First-principles data

Calculations on SSe3SiSn in P2_1/m with rev-vdW-DF2 yield a calculated lowest direct bandgap of 0.570 eV. Calculations on double perovskite Ca3O6W (+2.4% axial strain along [100] at fixed cross-section) with r²SCAN (remark: doubtful) yield a harmonic average of the effective mass of holes over crystal directions of 3.893 m_e. Calculations on Mg2Ti2Ir2InAl in P-4m2 (-0.5% biaxial strain in the (001) plane) with PBEsol yield a harmonic average of the effective mass of holes over crystal directions of 0.683 m_e, a median optical transition energy E_med of 2.365 eV, an E_strained − E_unstrained of 0.340 meV atom⁻¹ and a mean biaxial stress (tension positive) of -0.634 GPa. Calculations on Ga4La2MnNi3 in P-4m2 with PBEsol yield a magnetic moment per atom of 0.22 Bohr magnetons per atom. With r²SCAN, we obtain for HgS in R3m (with the lattice vectors of CdS) a compression modulus of 66 GPa. In experiments on HgS (P3221), the bulk modulus is 19.4 GPa (powder, high-pressure X-ray diffraction to 20 GPa). Calculations on Cs2Li4UO6 in P-3m1 with PBEsol+U+D3(BJ) yield a harmonic average of the effective mass of holes over crystal directions of 1.337 m_e. Calculations on SnTaTi2 in P4_2/mmc (+2% (001) biaxial strain, out-of-plane dimension fixed) with r²SCAN yield an average nearest-neighbor distance ⟨dNN⟩ of 2.731 Å, a shortest Ta–neighbor distance in the first coordination shell of 2.645 Å and a distance from tantalum to the furthest atom in its first coordination sphere of 3.262 Å. With LDA, we obtain for Al2Ge3Zr5 in R-3m an atomic volume of 20.2 Å^3/atom.